Task: estimate the r2SCAN+SOC result for Ba2ScO4 (I4/mmm).
Answer: cell volume per atom 16.5 Å³/atom

Q: What does optB88-vdW give for CaO (P63/mmc) (remark: doubtful: the result may have an error that comes from the set-up or the analysis; without LO-TO splitting)?
A: The highest optical phonon frequency at Γ is 454 cm-1.
Experiment gives CaO (Fm-3m) a highest zone-centre phonon of 311 cm⁻¹.

Task: estimate the optPBE-vdW result for cubic Kr (Pm-3n) (at 1.5 GPa).
Answer: frequency of the lowest Γ-point optical mode (negative values denote imaginary frequencies) 24.88 cm-1

Q: What does LAK give for tetragonal CdPbP2 (I-42d) (remark: doubtful: it includes the strain energy of another functional's geometry)?
A: The heat of formation is 0.01 eV atom⁻¹.

Q: What does DFT-PBEsol give for rhombohedral Ba2LaTaO6 (R-3) (+2.4% strain along [1-100], no Poisson relaxation)?
A: The σ (uniaxial, tension positive) is 4.651 GPa.

Task: estimate the r2SCAN+D3(BJ) result for orthorhombic Li2S (Pnma).
Answer: cell volume per atom 13.9 Å³/atom
When Li2S (Fm-3m) is measured, the volume is 15.62 Å³/atom (diffraction).

Q: What does DFT (r2SCAN) give for SrHfF6 (Fm-3m) (remark: without LO-TO splitting)?
A: The highest optical phonon frequency at Γ is 629 cm-1.

Q: What does DFT (r2SCAN) give for AlSi (P21/m)?
A: The heat of formation is 0.27 eV atom⁻¹.

Q: What does DFT-PBEsol give for tetragonal CsKS (P4_2/mmc)?
A: The CBM effective mass is 0.36 m0.

Task: estimate the MS2 result for orthorhombic Cu2MgSiSe2Te2 (Fmm2) (remark: doubtful: it includes the strain energy of another functional's geometry).
Answer: heat of formation -0.36 eV atom⁻¹

Q: What does Stillinger-Weber (force field) give for trigonal ordered Cd0.75Zn0.25S0.75Te0.25 (P3m1) ((0001) in-plane biaxial strain of +3%, no out-of-plane cell relaxation) (remark: without LO-TO splitting)?
A: The highest optical phonon frequency at Γ is 416 cm-1.

Task: estimate the hybrid DFT (HSE06) result for orthorhombic CaFe2O3 (Immm) (remark: doubtful).
Answer: computed Eg 1.63 eV

Task: estimate the DFT (r2SCAN) result for CsMg4SbBi2 (P4/mmm).
Answer: cell volume per atom 33.2 Å³/atom

Task: estimate the MACE-MPA-0 (machine-learned potential) result for tetragonal Ti3Pd5 (P4/mmm) (under biaxial strain of -1.5% in the (001) plane).
Answer: frequency of the lowest Γ-point optical mode (negative values denote imaginary frequencies) 65.33 cm-1

Task: estimate the rev-vdW-DF2 result for LuMgNO (P4/mmm) (+1% biaxial strain in the (110) plane).
Answer: cell volume per atom 12.2 Å³/atom

Task: estimate the DFT (r2SCAN) result for CdSnP2 chalcopyrite ([110]–[001] shear strain: +1.5%).
Answer: frequency of the lowest Γ-point optical mode (negative values denote imaginary frequencies) 59.76 cm-1

Q: What does hybrid DFT (HSE06) give for tetragonal BiAlO2S (P4mm)?
A: The frequency of the lowest Γ-point optical mode (negative values denote imaginary frequencies) is 123.8 cm-1.

Q: What does DFT-PBEsol give for monoclinic Ti2TaV3C4 (C2) (remark: doubtful: it relaxed to a cell whose proportions differ from the given one's by over 8%)?
A: The K0 is 216 GPa.

Task: estimate the r2SCAN+SOC result for tetragonal Mg2AuSn (P4/mmm).
Answer: cell volume per atom 20.4 Å³/atom

Q: What does evGW@r2SCAN give for cubic Ba2YSbO6 (Fm-3m) (using the Ba2ScSbO6 cell parameters)?
A: The computed Eg is 7.08 eV.

Task: estimate the hybrid DFT (HSE06) result for rhombohedral SrAu2Ga (R-3m).
Answer: density of electronic states g(E) within roughly 0.2 eV on either side of the Fermi level 0.354 states/eV per atom, Fermi-surface average of vF 9.658 10⁵ m/s, G_VRH 23.79 GPa, aggregate Young's modulus Y (VRH) 62.67 GPa, polycrystalline Poisson's ratio ν (Hill average) 0.317 and vL (polycrystal) 3.061 km s⁻¹

Q: What does DFT (r2SCAN) give for tetragonal InP (P4_2/mnm)?
A: The elastic stiffness constant C33 is 124.6 GPa, the elastic stiffness constant C44 is 25.98 GPa, the polycrystalline Poisson's ratio ν (Hill average) is 0.332, the Vickers hardness predicted by an empirical model is 3.582 GPa, the vL (polycrystal) is 4.601 km s⁻¹ and the polycrystalline transverse sound velocity is 2.305 km s⁻¹.
Measurements on InP (F-43m) find a Poisson's ratio of 0.36, a Knoop hardness of 4.51 GPa and a transverse speed of sound of 3.08 km/s. Measurements on InP (zincblende, F-43m) find a longitudinal speed of sound of 5.13 km/s (300 K).

Task: estimate the r2SCAN+rVV10 result for rhombohedral CdMg6S7 (R3m).
Answer: heat of formation -1.57 eV atom⁻¹

Task: estimate the DFT (r2SCAN) result for tetragonal Hf2GaSb3 (P-4m2) (using the Hf2SnSb3 cell parameters).
Answer: density of electronic states g(E) within roughly 0.2 eV on either side of the Fermi level 0.422 states/eV per atom, Drude ħω_p (rms average over x, y and z) 3.689 eV, ħω_p,ab 4.225 eV, product of resistivity and electron mean free path, averaged over directions 21.67 10⁻¹⁶ Ω m² and ρλ figure of merit for basal-plane transport 16.61 10⁻¹⁶ Ω m²